First-principles data

K2AuP (No. 63) / DFT-PBEsol / length of lattice vector a 9.732 angstrom / length of lattice vector b 7.357 angstrom / lattice constant c 6.109 angstrom / density 4.649 g cm⁻³ / mean nearest-neighbour distance 2.834 angstrom / average distance d_avg from Au to the 2 nearest atoms 2.390 angstrom [lab value: a = 9.787, b = 7.395, c = 6.168 Å (diffraction, on the paper's own axes)]
double perovskite LiLa2RuO6 / DFT-PBE (remark: not the ground state) / length of lattice vector a 5.561 angstrom / length of lattice vector b 5.779 angstrom / lattice constant c 9.621 angstrom / density 6.330 g cm⁻³ / mean nearest-neighbour distance 2.071 angstrom / ∠(a, c) of the conventional cell 125.2 ° [lab value: a = 5.556, b = 5.598 Å (powder, 300 K, neutron diffraction, on the paper's own axes)]
WMoTe4 (No. 11) / rVV10 / length of lattice vector a 6.388 angstrom / length of lattice vector b 3.557 angstrom / lattice constant c 14.24 angstrom
Pb3S2Se (No. 164) / DFT-PBEsol / length of lattice vector a 4.221 angstrom / lattice constant c 10.35 angstrom
willemite-II trisilicon tetranitride / DFT-PBEsol / length of lattice vector a 6.457 angstrom / density 3.462 g cm⁻³ / mean nearest-neighbour distance 1.748 angstrom / average distance d_avg from Si to the 4 nearest atoms 1.748 angstrom [lab value: Si3N4 (β, P63/m): density = 3200 kg/m³]
In2AlGaO6 (Cm) / DFT-PBEsol / length of lattice vector a 12.93 angstrom / length of lattice vector b 3.202 angstrom / lattice constant c 5.971 angstrom
Sc2LaAlO6 (No. 146), Sn substituting for Al, 1 in every 4 substituted / DFT-PBE / length of lattice vector a 5.497 angstrom / lattice constant c 14.49 angstrom / mean dopant-site bond length (CN = 6) 2.269 angstrom / volume change per atom 2.957 %
In3Al2GaN6 (No. 8) / DFT-PBEsol / length of lattice vector a 5.745 angstrom / length of lattice vector b 9.951 angstrom / lattice constant c 5.804 angstrom
ZrAl3-type MgPd3 / DFT-PBE / length of lattice vector a 3.967 angstrom / lattice constant c 15.87 angstrom [lab value: a = 3.923, c = 15.653 Å (powder X-ray diffraction)]
In2Ga2SSe3 (P3m1), As substituting for Se (site 2 of 3), 8.33% As / PBE+D3(BJ) / length of lattice vector a 3.878 angstrom / lattice constant c 15.78 angstrom / mean dopant-site bond length (CN = 3) 2.436 angstrom / volume change per atom -1.066 %
cubic Ca3PCl3 / DFT-PBEsol / length of lattice vector a 5.626 angstrom [lab value: a = 5.683 Å (Mg3NF3 type, powder, X-ray diffraction)]
ferroelectric lithium metatantalate (No. 161), Ti substituting for Ta, 1 in every 8 substituted / DFT-PBEsol / length of lattice vector a 5.134 angstrom / lattice constant c 13.77 angstrom / mean dopant-site bond length (CN = 6) 1.969 angstrom / volume change per atom -0.462 %
LiBeAs (No. 129) / DFT-PBE / length of lattice vector a 3.754 angstrom / lattice constant c 6.217 angstrom / density 3.446 g cm⁻³ / mean nearest-neighbour distance 2.449 angstrom / shortest interatomic contact 2.338 angstrom [lab value: a = 3.749, c = 6.219 Å (X-ray diffraction), density = 3.41 g/cm³ (ZrSiS type, single crystal)]
SnGeO4 (No. 65), H substituting for O (next to 1 Ge and 2 Sn), 1 in every 16 substituted / DFT-PBE / length of lattice vector a 6.649 angstrom / length of lattice vector b 6.681 angstrom / lattice constant c 3.093 angstrom / mean dopant-site bond length (CN = 3) 2.073 angstrom / volume change per atom 2.619 %
byströmite (magnesium antimonate) / DFT-r2SCAN / length of lattice vector a 4.667 angstrom / lattice constant c 9.264 angstrom [lab value: a = 4.63, c = 9.21 Å (trirutile)]
Pb2CSe2 (I-4m2), P substituting for C, 1 in 5 / PBE+D3(BJ) / length of lattice vector a 3.996 angstrom / lattice constant c 16.56 angstrom / mean dopant-site bond length (CN = 4) 2.715 angstrom / volume change per atom 2.986 %
GeO2 (R32) / DFT-PBE / length of lattice vector a 8.527 angstrom / lattice constant c 8.420 angstrom / density 2.949 g cm⁻³ [lab value: GeO2 (phase not stated): density = 4.25 g/cm³]
Li3Cl2Br (No. 12), Se substituting for Br, 1 in every 5 substituted / DFT-r2SCAN / length of lattice vector a 6.387 angstrom / length of lattice vector b 11.23 angstrom / lattice constant c 3.619 angstrom / mean dopant-site bond length (CN = 6) 2.677 angstrom / volume change per atom 0.220 %
Si3CGe2 (No. 156), Sb substituting for Si (site 5 of 6), with 5.56% antimony / DFT-r2SCAN / length of lattice vector a 3.666 angstrom / lattice constant c 18.34 angstrom / mean dopant-site bond length (CN = 4) 2.644 angstrom / volume change per atom 1.902 %
beryllium dibromide (No. 72), B substituting for Be, with 25% boron / PBE+D3(BJ) / length of lattice vector a 5.779 angstrom / length of lattice vector b 9.894 angstrom / lattice constant c 5.620 angstrom / volume change per atom 0.907 %
Hf3TiC4 (No. 166) / DFT-PBE / length of lattice vector a 3.247 angstrom / lattice constant c 31.68 angstrom
TiMoS4 (No. 2) / rVV10 / length of lattice vector a 3.336 angstrom / length of lattice vector b 5.789 angstrom / lattice constant c 6.730 angstrom / density 4.003 g cm⁻³ / mean nearest-neighbour distance 2.441 angstrom / average distance d_avg from Ti to the 6 nearest atoms 2.438 angstrom
PtHg2GaPb2 (R-3m), Al substituting for Pt, 1 in 4 / DFT-PBE / length of lattice vector a 4.744 angstrom / lattice constant c 24.69 angstrom / mean dopant-site bond length (CN = 8) 3.013 angstrom / volume change per atom 1.825 %
MgZn2-type ScRu2 / DFT-r2SCAN / length of lattice vector a 5.100 angstrom / lattice constant c 8.631 angstrom [lab value: a = 5.195, c = 8.525 Å (MgZn2 type (C14))]
CuAu-type InGaP2, Sn substituting for In, 1 in every 8 substituted / DFT-PBEsol / length of lattice vector a 3.996 angstrom / lattice constant c 5.712 angstrom / mean dopant-site bond length (CN = 4) 2.541 angstrom / volume change per atom 0.705 %
SnO2 (I4/m) / DFT-PBEsol / length of lattice vector a 10.66 angstrom / lattice constant c 3.191 angstrom / density 5.521 g cm⁻³ / mean nearest-neighbour distance 2.058 angstrom / shortest interatomic contact 2.048 angstrom [lab value: SnO2 (tetragonal, hexagonal or orthorhombic): density = 6.95 g/cm³]
Sn4GeS5Se5 (No. 156), Cl substituting for S (site 5 of 5), with 20% chlorine / PBE+D3(BJ) / length of lattice vector a 3.724 angstrom / lattice constant c 29.50 angstrom / mean dopant-site bond length (CN = 3) 2.833 angstrom / volume change per atom 1.585 %
Zr2CN (P-3m1) / DFT-PBE / length of lattice vector a 3.297 angstrom / lattice constant c 16.10 angstrom
PbCdTe2 (No. 166) / DFT-PBE / length of lattice vector a 4.495 angstrom / lattice constant c 21.91 angstrom / density 7.467 g cm⁻³ / mean nearest-neighbour distance 3.130 angstrom / shortest interatomic contact 3.084 angstrom
WMoS3Te (No. 156), N substituting for S (site 2 of 3), +3% biaxial strain in the (0001) plane (indexed on the ordered cell), 1 in 12 / PBE+D3(BJ) / length of lattice vector a 3.327 angstrom / lattice constant c 12.34 angstrom / mean dopant-site bond length (CN = 3) 2.047 angstrom / volume change per atom -0.470 %
Hf4CN3 (R-3m), O substituting for N (site 1 of 2), 1 in 12 / DFT-r2SCAN / length of lattice vector a 3.214 angstrom / lattice constant c 31.51 angstrom / mean dopant-site bond length (CN = 6) 2.353 angstrom / volume change per atom 0.157 %
TiPdAlAs (No. 31), Zn substituting for Pd, with 25% zinc / DFT-PBE / length of lattice vector a 3.563 angstrom / length of lattice vector b 5.822 angstrom / lattice constant c 6.634 angstrom / mean dopant-site bond length (CN = 10) 2.860 angstrom / volume change per atom 0.590 %